formula & space group & system & method & remark & result & measured \\
\hline
Hf$_{3}$Ge$_{2}$(1 0 0) surface & P4/mbm, tetragonal & 10.6 Å thick film & DFT (LDA) & - & vacuum work function 4.19 eV & - \\
SrMgSeTe & R3m & (11-20) surface, 8.7 Å film & AM05 & - & IP 4.36 eV & - \\
delta-HfN(0 0 1) surface & - & 4.5 Å thick film & DFT-PBE & - & average nearest-neighbor distance 2.249 Å; extent of the slab's atomic coordinates along the surface normal 2.384 Å; shortest interatomic distance 2.249 Å & - \\
corundum-type Ti$_{2}$O$_{3}$(0001) surface & R$\bar{3}$c, rhombohedral & 9.3 Å thick film & DFT (LDA) & - & density of states within about 0.2 eV of the Fermi energy 1.045 states/eV per atom & - \\
ordered InP$_{0.2}$As$_{0.8}$(1 0 0) surface & I$\bar{4}$m2, tetragonal & 6.4 Å thick film & DFT (LDA) & - & IP 5.07 eV & - \\
In2O3 & Pbcn & (010) surface, 11.0 Å film & DFT (r2SCAN) & - & surface energy 1.58 J/m² & - \\
InAl2N3 & Cmc21 & - & DFT-PBEsol & - & ΔE$_{f}$ -0.97 eV/atom & - \\
theta-Al$_{2}$O$_{3}$(0 0 1) surface & C2/m, monoclinic & 16.5 Å thick film & DFT (r2SCAN) & - & IP 6.85 eV & - \\
LiGaS2 & R3m & Br substituting for S (next to 3 Ga and 1 Li), 12.5% Br & PBE+D3(BJ) & - & computed maximum gap around the Fermi energy 0.487 eV; computed gap between the highest occupied and lowest unoccupied levels 0.000 eV & LiGaS2 (Pna21): optical gap = 4.02 eV (at 80 K, from a Tauc plot of absorption, on a single crystal) \\
ordered In$_{0.5}$Ga$_{0.5}$Bi & P3m1, trigonal & - & PET-OMAD-S (machine-learned potential) & without LO-TO splitting & highest phonon wavenumber at q = 0 (without LO–TO splitting) 165 cm-1 & - \\
YTaO$_{4}$(0 0 1) surface & P2$_{1}$/c, monoclinic & 7.5 Å thick film & DFT-PBE & - & IP 6.09 eV & - \\
MgCdZn2O4 & P3m1 & N substituting for O (site 4 of 8), 12.5% N & DFT (LDA) & - & computed gap between the highest occupied and lowest unoccupied levels 0.000 eV & - \\